| Compound | Symmetry | System | experimental value | Method | Remark | Result |
|---|---|---|---|---|---|---|
| PdNb2Se3S3 | Cm, monoclinic | - | - | r2SCAN+D3(BJ) | - | near-Fermi-level density of states (DOS, window half-width ≈ 0.4 eV) 0.165 states/eV per atom; formation energy referenced to the C2/m phases of PdNb2S6 and PdNb2Se6 -1.921 meV per atom |
| L13 Pt3Cu | - | neutral Cu antisite on the Pt site (Cu_{Pt}) (next to 2 Cu and 10 Pt), 32-atom host supercell, Pt-rich regime | - | PBEsol | - | defect formation enthalpy ΔH_f 0.60 eV |
| Y4ScSiTe5 | C2/m | - | - | MACE-MPA-0 (machine-learned potential) | - | cell volume per atom 30.4 Å³ per atom |
| CdSe | P42/mnm | - | CdSe (P63mc): shear modulus 15.3 GPa, Young's modulus 50 GPa | Stillinger-Weber (force field) | - | shear modulus (VRH average) 23.69 GPa; Hill Young's modulus E_H 61.57 GPa; single-crystal elastic constant C11 71.10 GPa; single-crystal elastic constant C12 41.35 GPa; single-crystal elastic constant C13 34.38 GPa; single-crystal elastic constant C33 100.7 GPa |
| CaCuO2 | P4/mmm, tetragonal | Sc dopant on a Cu site (Sc_{Cu}), 1-in-8 replacement | - | HSE06 | - | near-Fermi-level density of states (DOS, window half-width ≈ 0.4 eV) 0.129 states/eV per atom |
| Fe2Se2S | C2 | - | - | PBEsol+SOC | - | near-Fermi-level density of states (DOS, window half-width ≈ 0.4 eV) 0.816 states/eV per atom; formation energy referenced to the R-3c phases of Fe2Se3 and Fe2S3 14.02 meV per atom |
| Hf3Ge2 | P4/mbm, tetragonal | Co dopant on a Hf site (Co_{Hf}) (4-fold site), 1-in-18 replacement | - | BEEF-vdW | - | near-Fermi-level density of states (DOS, window half-width ≈ 0.4 eV) 0.626 states/eV per atom; electron spin polarization in an energy window around E_F -3.34 %; net μ_spin per cell 1.73 μ_B; largest local magnetic moment (spin contribution) 1.627 μ_B |
| Ag2CdSiS4 | Pmn2_1, orthorhombic | Tl dopant on a Cd site (Tl_{Cd}), 1-in-4 replacement | undoped Ag2CdSiS4 (Pmn21): band gap 2.56 eV (powder, diffuse reflectance) | M08-HX | doubtful | computed largest energy gap near the Fermi level 2.641 eV |
| Mg6RhPt | C2/m, monoclinic | neutral Mg antisite on the Rh site (Mg_{Rh}), 32-atom supercell, referenced to the pure elements | - | HSE06 | doubtful: it includes the strain energy of another functional's geometry | defect formation enthalpy ΔH_f 1.67 eV |
| MgZn2SeTe2 | P3m1, trigonal | I dopant on a Te site (I_{Te}) (next to 3 Mg and 1 Zn), 1-in-18 replacement | - | r2SCAN+D4 | - | substitutional energy 0.64 eV |
| MgHgZnTe3 | Cm, monoclinic | (010) face, 6.7 Å slab | - | HSE06 | - | computed energy gap 2.37 eV |
| Pu2O3 | P-3m1, trigonal | - | a = 3.841, c = 5.958 Å (β, hexagonal) | PBEsol | - | lattice parameter a 3.723 angstrom; c lattice constant 5.834 angstrom |
| Mg2Hg3Zn2SbTe6 | P1, triclinic | dopant pair: middle | - | r2SCAN+D4 | doubtful: it includes the strain energy of another functional's geometry | energy of the pair relative to the two isolated defects 0.193 eV |
| TaPt2Se2S3Te | Cm, monoclinic | - | - | PBEsol | - | computed energy gap 0.00 eV |
| Ti3TaSn2 | P-3m1, trigonal | neutral Sn antisite on the Ta site (Sn_{Ta}), 54-atom supercell, referenced to the pure elements | - | r2SCAN+D3(BJ) | - | defect formation enthalpy ΔH_f 1.25 eV |
| LiAgMoO4 | I-4 | - | - | HSE06 | - | lattice parameter a 5.166 angstrom; c lattice constant 8.492 angstrom; crystal density 4.026 g/cm^3; average nearest-neighbor distance 1.878 angstrom; separation of the closest pair of atoms 1.759 angstrom |
| Mo2SSe2Te | Pmn2_1, orthorhombic | - | - | HSE06 | - | computed largest energy gap near the Fermi level 0.813 eV; computed HOMO-LUMO gap 0.813 eV |
| La4PtSeTeS | Imma, orthorhombic | - | - | r2SCAN | - | crystal density 6.971 g/cm^3; average nearest-neighbor distance 3.020 angstrom; lattice parameter a 8.588 angstrom; b-axis length 12.49 angstrom; c lattice constant 8.791 angstrom; mean nearest-neighbour (NN) distance of sulfur for a coordination number of 6 3.121 angstrom |
| HfAuCuIn | - | slab cut parallel to the (110) plane, t ≈ 9 Å, outermost Cu atoms replaced with Ag | - | PBEsol | - | average nearest-neighbor distance 2.772 angstrom; thickness d from the bottommost to the topmost atom 7.791 angstrom; distance from a substituent to the closest unsubstituted atom of the slab 2.852 angstrom |
| ScAgZrSe4 | Imma, orthorhombic | Te dopant on a Se site (Te_{Se}) (next to 1 Ag, 2 Sc and 1 Zr), 1-in-32 replacement | - | optB86b-vdW | doubtful: it includes the strain energy of another functional's geometry | substitutional energy 0.83 eV |
| FrRbMnF6 | F-43m, cubic | - | - | HSE06 | - | magnetization M 0.33 μB per atom |
| La4BiAsSe2 | P2/m | neutral Bi interstitial, 32-atom cell, from the pure elements | - | SevenNet-0 (machine-learned potential) | - | defect formation enthalpy ΔH_f 2.18 eV |
| Li2Mn2TiSe6 | P-31m, trigonal | - | - | PBEsol | - | formation energy -0.84 eV/atom |
| LaNiIn | P-62m | (10-10) surface, 6.4 Å film | - | r2SCAN | - | work function φ 2.57 eV |
| Y5CS5 | C2/m | (100) surface, 11.5 Å film | - | r2SCAN+SOC | - | work function φ 3.24 eV |
| PtPdSi2 | Pmc2_1, orthorhombic | (010) face, 12.0 Å slab | - | r2SCAN | - | work function φ 4.79 eV |
| Y4As3Sb | Cmmm, orthorhombic | Se dopant on an As site (Se_{As}) (site 1 of 2), 1-in-12 replacement | - | HSE12s | - | near-Fermi-level density of states (DOS, window half-width ≈ 0.4 eV) 0.104 states/eV per atom |
| TiV3 | P4/nmm, tetragonal | (101) face, 8.7 Å slab | - | HSE06 | - | near-Fermi-level density of states (DOS, window half-width ≈ 0.2 eV) 0.831 states/eV per atom |
| La4CoBi2 | I4/mmm, tetragonal | - | - | r2SCAN | - | formation energy -0.79 eV/atom |
| BeCd3Te4 | I-42m, tetragonal | Cu dopant on a Cd site (Cu_{Cd}) (site 1 of 2), 1-in-15 replacement | - | r2SCAN | - | lattice parameter a 6.294 angstrom; c lattice constant 12.54 angstrom; average nearest-neighbor distance at the 4-coordinate dopant site 2.629 angstrom; relative change in volume per atom -1.658 % |
| Hf2Ni2Zn3 | C2/m, monoclinic | (100) face, 8.2 Å slab | - | r2SCAN | - | near-Fermi-level density of states (DOS, window half-width ≈ 0.2 eV) 0.699 states/eV per atom |
| Ca2MgWO6 | P21/c | (010) surface, 11.1 Å film | - | HISS+SOC | - | computed energy gap 4.30 eV |